DFT results

Within r2SCAN meta-GGA, AgLaO2 in P-6m2, #187 (remark: doubtful: the gap is so narrow that the bands may be crossed or inverted) is found to have a calculated min. direct gap of 0.602 eV.
Sn2CSi5 in Cmm2, #35 (-2% uniaxial strain along [100]) was studied in DFT-LDA, where its average volume per atom equals 19.7 Å^3/atom.
Within PBE+rVV10L, GaCuSe2 in Pmn2_1, #31 (remark: doubtful: it includes the strain energy of another functional's geometry) is found to have an energy relative to the ordered I-42d structure of 56.19 meV atom⁻¹.
CuGaO2 in P4mm was studied in DFT-LDA, where its DOS near E_F (about ±0.2 eV) equals 0.345 states/eV per atom, its mean magnitude of the group velocity on the Fermi surface equals 5.309 10⁵ m/s, its elastic stiffness coefficient c11 equals 136.0 GPa, its elastic stiffness coefficient c12 equals 129.5 GPa, its elastic stiffness coefficient c13 equals 10.63 GPa and its elastic stiffness coefficient c33 equals 52.07 GPa.
Within DFT (PBEsol), Tl2ClI in Amm2 (-4.5% uniaxial strain along [100], other dimensions held) is found to have a hole effective mass (harmonic mean over directions) of 0.329 m0, a strain-induced change in total energy of 5.915 meV atom⁻¹ and a uniaxial stress (tension positive) of -1.294 GPa.
Within DFT (PBEsol), SnZnCs6S6 in Cm, #8 is found to have a ΔE_f of -1.07 eV/atom.
Hf2SrBaO6 in P4/mmm, #123 (at 12 GPa) was studied in GW (G0W0@PBE), where its calculated min. direct gap equals 5.492 eV.
Within PBE0@PBE, ZnGeN2 in Pmc2_1, #26 is found to have a calculated electronic band gap of 3.40 eV. In experiments on ZnGeN2 (Pna21), the band gap is 3.3 eV (approximate value).
Bi2Na2Te3Se in Imm2, #44 was studied in HSE06@PBE, where its calculated electronic band gap equals 0.85 eV.
hexagonal BN (+2.4% biaxial strain in the (0001) plane, other dimensions held) was studied in r2SCANh, where its calculated min. direct gap equals 4.668 eV. In the lab, BN (hexagonal (layered), P63/mmc) shows a smallest direct gap of 6.42 eV (film, 300 K, photocurrent excitation spectroscopy).
NiPtFe2 in Cmmm, #65 (-2% biaxial strain in the (010) plane) was studied in DFT (PBEsol), where its average volume per atom equals 12.0 Å^3/atom.
Ni3PtGe2Si2 in Pm, #6 (+3.6% biaxial strain in the (100) plane) was studied in AM05, where its DOS near E_F (about ±0.2 eV) equals 0.369 states/eV per atom, its strain-induced change in total energy equals 22.71 meV atom⁻¹ and its mean in-plane stress σ_∥ (positive = tensile) equals 6.420 GPa.
Cu2GaInO4 in P-3m1 was studied in DFT (PBEsol), where its elastic stiffness coefficient c33 equals 413.9 GPa and its elastic stiffness coefficient c44 equals 22.59 GPa.
Cr3Si-type HgTi3 was studied in r2SCAN meta-GGA, where its average volume per atom equals 17.3 Å^3/atom. In experiments on it, the volume is 17.44 Å³/atom (diffraction).
SnSi5C6 in C2 (+2.4% biaxial strain in the (100) plane, other dimensions held) was studied in r2SCAN meta-GGA, where its calculated electronic band gap equals 1.76 eV.
Within GFN1-xTB (tight binding), SnGe9Si2 in P3m1, #156 (-2.4% biaxial strain in the (0001) plane) is found to have an average volume per atom of 23.8 Å^3/atom.
Within DFT (PBEsol), hexagonal La2O2S in P-3m1 (+2.4% uniaxial strain along [0001]) (remark: doubtful) is found to have a CBM effective mass of 0.94 m0.
Within PBE+U, VHgAg5O6 in P-31c, #163 is found to have an average volume per atom of 14.3 Å^3/atom.
AlCo in R-3m, #166 (+2% biaxial strain in the (0001) plane) was studied in LDA (VWN), where its DOS near E_F (about ±0.2 eV) equals 0.926 states/eV per atom, its mean magnitude of the group velocity on the Fermi surface equals 3.434 10⁵ m/s, its spin polarization ratio near the Fermi energy equals -17.76 % and its maximum spin magnetic moment on a single atom equals 0.540 μB.
TlYGe in Cmcm, #63 was studied in DFT (PBE), where its average volume per atom equals 24.4 Å^3/atom.
RuSi2 in Fm-3m, #225 was studied in rSCAN, where its average volume per atom equals 15.0 Å^3/atom.
Within SCAN, magnesiochromite (Cr2MgO4) (remark: not the ground state) is found to have a hole effective mass (harmonic mean over directions) of 2.626 m0 and a maximum spin magnetic moment on a single atom of 2.863 μB. Experimentally, it has an ordered moment of 2.2 μB (spinel, for Cr).
Within DFT (PBEsol), Sr2BaS3 in P-3m1, #164 is found to have a total (electronic + ionic) dielectric constant of 12.5.
An ultrathin sheet of CoCdBr4 was studied in HSE06 hybrid DFT, where its maximum spin magnetic moment on a single atom equals 2.695 μB.